KBOF2 (P21/c): theory against experiment

Volume: calculated: r²SCAN 13.21 Å³/atom; r²SCAN+rVV10 12.83 Å³/atom | experiment: 13.36 Å³/atom (296 K, diffraction)